Calculated properties

| compound | space group | case | experiment | method | remark | result |
|---|---|---|---|---|---|---|
| KLaSiS4 | P21/m | Ba substituting for La, 1 in 4 | - | r²SCAN | - | lattice constant a 6.767 Å; lattice constant b 6.425 Å; lattice constant c 8.856 Å; mean distance from the doped site to its 6 nearest neighbours 3.156 Å; change in volume per atom 1.209 % |
| GeBiScTe4 | - | neutral Sc vacancy in a sheet, 28-atom cell | - | WC | doubtful: the cell, or its vacuum, may be too small for this result | ionization energy 5.42 eV |
| tetragonal zirconium oxide | - | neutral O vacancy, 24-atom cell | undoped ZrO2 (tetragonal, P42/nmc): band gap 5.8 eV | rVV10 | - | theoretical widest gap near the Fermi level 2.725 eV; theoretical gap between filled and empty levels 1.078 eV |
| stumpflite (PtSb) | - | - | volume 20.20 Å³/atom (diffraction) | PBE | - | volume 21.4 Å³/atom |